At the PET-OMat-S (machine-learned potential) level, Al1 In7 Sb8 (#38) shows an atomic volume of 35.7 Å³/atom. At the SG4 level, Ir3 Nb4 Pt1 (#10) (at 5 GPa) shows an atomic volume of 15.3 Å³/atom. At the PET-OMat-S (machine-learned potential) level, HfFePd6 (P4/mmm) (remark: not the ground state) shows an atomic volume of 15.4 Å³/atom. At the PET-OMat-S (machine-learned potential) level, Mg2 Pd3 Sc1 (#123) shows an atomic volume of 16.9 Å³/atom. According to HSEsol, In1 S3 Y4 (#139) has an atomic volume of 22.6 Å³/atom. At the DFT (LDA) level, AlB2-type CrB2 (-1.5% biaxial strain in the (0001) plane) shows an atomic volume of 7.1 Å³/atom. Experimentally, unstrained CrB2 (P6/mmm) has a volume of 7.82 Å³/atom (diffraction). At the DFT-r2SCAN level, Si3 Y1 (#139) shows an atomic volume of 17.7 Å³/atom. According to DFT-PBEsol, cubic TiAl3 has an atomic volume of 15.4 Å³/atom. According to DFT-r2SCAN, Bi1 Ga1 (#87) (at 3 GPa) has an atomic volume of 24.7 Å³/atom. According to rVV10, C10H4F2O2S (#62) (at 6 GPa) has an atomic volume of 9.1 Å³/atom. Experiment gives C10H4F2O2S (Pnma) at ambient pressure a volume of 11.22 Å³/atom (120 K, diffraction). According to PET-OMat-S (machine-learned potential), U2Cu4As5 (I4/mmm) has an atomic volume of 17.7 Å³/atom. At the DFT-PBEsol level, Mg2Sn2S3Se (R-3m) shows an atomic volume of 21.3 Å³/atom. At the OFR2 level, Ni1 Os1 Sc2 (#123) shows an atomic volume of 15.9 Å³/atom. According to DFT-r2SCAN, IrIn2 (Fddd) has an atomic volume of 20.0 Å³/atom. At the r2SCAN-L level, Sc5Ag4Cd (P4/mmm) shows an atomic volume of 20.5 Å³/atom. At the optB88-vdW level, Sc1 Ta5 (#189) (at 1 GPa) shows an atomic volume of 19.0 Å³/atom. At the DFT-HSE06 level, Ba1 In6 Mg2 Sr1 (#21) shows an atomic volume of 28.9 Å³/atom. According to PET-MAD-S 1.6+D3(BJ) (machine-learned potential), Ba1 Li1 Sc1 Te3 (#11) has an atomic volume of 31.1 Å³/atom. At the DFT-r2SCAN level, B2 Ga3 N4 Sb1 (#8) shows an atomic volume of 14.4 Å³/atom. At the vdW-DF3-opt1 level, Y2TaN3O (Immm) (at 5 GPa) shows an atomic volume of 13.2 Å³/atom. At the vdW-DF2 level, C1 N5 Zr6 (#12) (-2% uniaxial strain along [010]) shows an atomic volume of 13.0 Å³/atom. According to DFT-HSE06, Ag2 Ba1 (#65) has an atomic volume of 30.8 Å³/atom. In the lab, Ag2 Ba1 (Imma) shows a volume of 28.16 Å³/atom (diffraction). At the r2SCAN+D3(BJ) level, Zr3S3Se2Te (P3m1) (+1.6% biaxial strain in the (0001) plane) shows an atomic volume of 25.5 Å³/atom. At the DFT-PBEsol level, Ba3SrTa4Ir4 (I4mm) shows an atomic volume of 25.9 Å³/atom. According to DFT-PBEsol, Ge2 Ir1 Rh1 Sr1 (#119) (+1% biaxial strain in the (110) plane) has an atomic volume of 19.0 Å³/atom. At the DFT-PBEsol level, YIn2AlN4 (P4/mmm) shows an atomic volume of 12.3 Å³/atom. At the DFT-r2SCAN level, Au3 Ba2 P3 (#71) shows an atomic volume of 23.0 Å³/atom. At the rigid-ion Morse (force field) level, high-temperature BaSiO3 (-1.2% biaxial strain in the (001) plane) shows an atomic volume of 16.2 Å³/atom. At the DFT (LDA) level, In4 Ir3 (#166) shows an atomic volume of 18.0 Å³/atom. At the PET-MAD-S 1.6 (machine-learned potential) level, Sn1 Ti2 (#194) shows an atomic volume of 18.1 Å³/atom. Experiment gives it a volume of 17.81 Å³/atom (diffraction). At the DFT-PBEsol level, Mn3 Si2 (#166) shows an atomic volume of 12.2 Å³/atom. At the DFT-PBEsol level, BaGa2In2O7 (R32) shows an atomic volume of 19.8 Å³/atom.